DFT results

When MnPd<sub>2</sub>In [Fm-3m] is calculated with r²SCAN-L, the density of states within about 0.2 eV of the Fermi level is 0.453 states/eV per atom, the mean Fermi velocity is 7.623 10⁵ m/s, the spin polarisation near the Fermi level is -19.67 % and the largest spin moment on one atom is 4.085 μB. Experiment gives MnPd2In (Fm-3m) an ordered moment of 4.3 μB (for Mn, by neutron diffraction).
We ran GGA-PBEsol on Sc<sub>6</sub>O [P-31m] (ε_[0001] = -4.5%, uniaxial) and found that its density of states within about 0.2 eV of the Fermi level is 1.352 states/eV per atom, its energy relative to the unstrained cell is 15.34 meV/atom and its uniaxial stress, positive in tension is -5.531 GPa.
We ran r²SCAN on NbSn2 [I4/mcm] and found that its density of states within about 0.2 eV of the Fermi level is 0.581 states/eV per atom.
We ran HSE on EuNiZnAl<sub>2</sub> [I4mm] and found that its density of states within about 0.2 eV of the Fermi level is 0.517 states/eV per atom, its spin polarisation near the Fermi level is 3.86 %, its shear modulus (Hill average) is 26.98 GPa, its Young's modulus (Hill average) is 71.23 GPa, its elastic constant C11 is 94.68 GPa and its elastic constant C12 is 40.38 GPa.